Simulation summary

Within LDA, WMo3N4 (P-3m1) is found to have a ΔHf of -0.78 eV per atom.

A neutral vacant arsenic site (Vac_As) in Nb2CAs MAX phase (32-atom simulation cell) was studied in r²SCAN, where its mean outward displacement of first-shell atoms from the defect site equals 0.028 Å and its maximum host-atom displacement Δr_max equals 0.041 Å.

Within vdW-DF-cx, an isolated sheet of monoclinic TaSnTe4 (tantalum tin telluride) (P2/m, no. 10) (1-layer-thick film) (remark: doubtful) is found to have a density of states within about 0.2 eV of the Fermi energy of 0.294 states/eV per atom.

monoclinic ordered Zr0.5Ti0.5O2 (P21/m, no. 11) was studied in HSEsol, where its theoretical electronic band gap equals 5.04 eV. Experiment gives Zr0.5Ti0.5O2 (alloy, Pbcn) a band gap of 3.65 eV (diffuse reflectance at room temperature).

Within r²SCAN, rhombohedral Hf2Mo2C3 (hafnium molybdenum carbide) (R3m, no. 160) is found to have a lattice parameter along the a axis of 3.143 Å and a unit-cell parameter c of 30.63 Å.

The (10-10) surface of alpha-Ti (P63/mmc) (15.1 Å film) was studied in LDA (remark: doubtful: it includes the strain energy of another functional's geometry), where its surface energy σ equals 2.33 J/m2. Experimentally, Ti (P63/mmc) has a mean surface energy of 1.7 J/m².

The (001) surface of alpha-cristobalite germanium(IV) oxide (P41212, no. 92) (film 7.2 angstroms in thickness) was studied in GGA-PBEsol, where its ionisation energy equals 8.05 eV.

An isolated sheet of rhombohedral ordered In0.5Ga0.5S (R3m, no. 160) (layer count 3) was studied in r2SCAN+D3(BJ) (remark: doubtful), where its ionisation energy equals 6.55 eV.

The (110) surface of fcc gold (film 17.3 angstroms in thickness) was studied in PET-OMat-S (machine-learned potential), where its surface energy σ equals 0.84 J/m2. In the lab, Au (fcc, Fm-3m) shows a mean surface energy of 1.4 J/m² (solid surface tension).

Within PBE+U, a slab model of the (11-20) surface of ordered Mg0.5Zn0.5Se (thickness of about 8 Å, with substitution of the outermost Se by Te) is found to have a theoretical Eg (direct) of 2.442 eV.

A slab model of the (110) surface of VPtSi (vanadium platinum silicide) (roughly 8 angstroms thick, using the ordered phase's crystallographic axes, outermost silicon atoms replaced by niobium) was studied in GGA-PBEsol, where its work function equals 4.34 eV.

A selenium-on-sulfur substitution (Se_S) in hexagonal zinc monosulfide (1 out of 18) was studied in GGA-PBE, where its substitution energy equals 0.28 eV.